Simulation summary

Calculations on wurtzite CdSe (space group P6_3mc) with PET-OMAD-S (machine-learned potential) yield a volume of 28.2 Å³ per atom. In experiments on CdSe (P63mc), the volume is 28.05 Å³/atom (diffraction).
Calculations on YScAlInN4 (space group Cm) (+2.4% axial strain in the [001] direction) with r²SCAN yield an energy relative to the unstrained cell of 2.700 meV/atom and a uniaxial stress, positive in tension of 3.166 GPa.
With PBEsol, we obtain for RuFe (space group Cm) (remark: doubtful) a volume of 11.7 Å³ per atom.
Calculations on BaMnSb2 (space group I4/mmm) with HSE06 yield a largest spin moment on one atom of 4.235 μB. Experiment gives BaMnSb2 (I4/mmm) an ordered moment of 3.95 μB (for Mn, at 4 K, by neutron diffraction, on a single crystal).
Calculations on Ba2BiNbO6 (space group Amm2) (under 7.5 GPa pressure) with r²SCAN (remark: doubtful: the k-mesh, or the interpolation on it, may be too coarse) yield a volume of 15.2 Å³ per atom.
Calculations on a two-dimensional (2D) nanosheet of WSSe (strained -0.8% along both in-plane axes) with PBEsol yield a mean distance to the nearest neighbour of 2.439 Å, a height between the outermost atoms of 3.263 Å, a shortest distance from S to its first shell of neighbours of 2.400 Å and a longest distance from S to its first shell of neighbours of 2.400 Å.
Calculations on YMn4As12 (space group Im-3) with PBE yield a volume of 17.9 Å³ per atom.
Calculations on Ca3CS (space group Pm-3m) with PBEsol+D3(BJ) yield a formation energy of -0.62 eV per atom.
With SCAN, we obtain for WAs (space group I4_1md) a density of states within about 0.2 eV of the Fermi level of 0.577 states/eV per atom and a mean Fermi velocity of 4.398 10⁵ m/s.
With PBE, we obtain for Sn2PbSi5 (space group Pm) (+1.2% biaxial strain in the (001) plane) a longest distance from Pb to its first shell of neighbours of 2.900 Å and a strain normal to the (001) plane of -0.556 %.
Calculations on Pb2HfTiO6 (space group Fm-3m) with rSCAN (remark: doubtful: it includes the strain energy of another functional's geometry) yield a formation energy of -2.62 eV per atom.
Calculations on Mg4SSeTe2 (space group Pm) (at 1.5 GPa) with PET-OMAD-S (machine-learned potential) yield a volume of 27.4 Å³ per atom.
With AM05, we obtain for TiWO5 (space group C2) (remark: doubtful) an electron effective mass of 2.11 electron masses.
With PBE, we obtain for GeSi4C5 (space group I-4m2) (keeping the SnSi4C5 lattice) a calculated band gap of 1.42 eV.
Calculations on wurtzite InP (+2% biaxial strain in (0001), no Poisson relaxation) with GFN1-xTB (tight binding) yield a lowest optical phonon at the zone centre (negative if imaginary) of 49.83 cm⁻¹.
Calculations on Ge3N4 (space group I-43d) with r²SCAN yield a density of 5.755 g/cm³, a mean distance to the nearest neighbour of 1.847 Å, a lattice constant a of 6.812 Å and a mean distance from the Ge site to its 4 nearest neighbours of 1.847 Å. In experiments on Ge3N4 (hexagonal), the density is 5.25 g/cm³ (powder, 298 K).
With r²SCAN, we obtain for WSeTe (space group P3m1) (under 2 GPa pressure) a density of states at the Fermi level of 0.261 states/eV per atom and a mean Fermi velocity of 3.948 10⁵ m/s.
With PBEsol, we obtain for SiGe (space group Pm) (remark: without LO-TO splitting) a highest zone-center phonon of 474 cm⁻¹. As measured, Si0.5Ge0.5 (diamond-type random alloy, Fd-3m) has a highest zone-centre phonon of 490 cm⁻¹ (film, 300 K, Raman scattering).
Calculations on Sc3GaSi (space group Pm-3m) with PBE (remark: doubtful) yield a density of states within about 0.2 eV of the Fermi level of 0.653 states/eV per atom.
With MACE-MPA-0 (machine-learned potential), we obtain for Ba2SrTi3O9 (space group Pmm2) (+2% strain along [010], no Poisson relaxation) (remark: without LO-TO splitting) a highest zone-center phonon of 699 cm⁻¹.
With GFN1-xTB (tight binding), we obtain for In6P5As (space group P3m1) a volume of 26.9 Å³ per atom.
Calculations on Mo2Se3Te (space group P3m1) (-0.8% biaxial strain in the (0001) plane) with GW (G0W0@PBE) yield a calculated band gap of 0.97 eV. Measurements on Mo2Se3Te (alloy, P63/mmc) find an optical gap of 1.42 eV (1 layer, photoluminescence peak).
Calculations on MgCd2STe2 (space group Imm2) (ε_biax = +1% in the (100) plane) with PBE yield a lattice constant a of 4.451 Å, a lattice constant b of 4.558 Å, a lattice constant c of 18.91 Å, a density of 4.644 g/cm³, a mean distance to the nearest neighbour of 2.700 Å and a shortest distance from Mg to its first shell of neighbours of 2.529 Å.
Calculations on GaSb3N4 (space group P-43m) with PBE yield a density of states within about 0.2 eV of the Fermi level of 0.454 states/eV per atom.
Calculations on Pb2HfNbS6 (space group Pmm2) with PET-OMat-S (machine-learned potential) yield a volume of 25.6 Å³ per atom.
With rev-vdW-DF2, we obtain for Cd4AsPCl2 (space group Pm) (Pm ordered phase, 62% dissimilar pairs) a volume of 27.4 Å³ per atom.
With r²SCAN, we obtain for rhombohedral BiFeO3 (ε_biax = +2.25% in the (0001) plane) a lattice constant a of 5.700 Å, a lattice constant c of 13.66 Å, a density of 8.110 g/cm³, a mean distance to the nearest neighbour of 2.023 Å, a shortest distance from Bi to its first shell of neighbours of 2.267 Å and a longest distance from Bi to its first shell of neighbours of 2.566 Å. In experiments on unstrained BiFeO3 (R3c), a = 5.578, c = 13.865 Å (powder XRD) and the density is 8.37 g/cm³.
With SevenNet-0 (machine-learned potential), we obtain for Nb4AsP3 (space group C2) (-0.8% biaxial strain in the (001) plane) a volume of 16.5 Å³ per atom.
With MACE-MPA-0 (machine-learned potential), we obtain for Y2AlBN4 (space group Cm) a formation energy of -1.06 eV per atom.
Calculations on W2GeSi3 (space group Imma) (under 1.5 GPa pressure) with PET-OMat-S (machine-learned potential) yield a volume of 14.0 Å³ per atom.
Calculations on Lu2TaNbO8 (space group P2) (+1.2% biaxial strain in the (010) plane) with PBE (remark: doubtful) yield an energy relative to the unstrained cell of 3.303 meV/atom.
With r²SCAN, we obtain for Ta2O5 (space group Cmmm) (+3% axial strain in the [100] direction) (remark: without LO-TO splitting) a highest zone-center phonon of 852 cm⁻¹.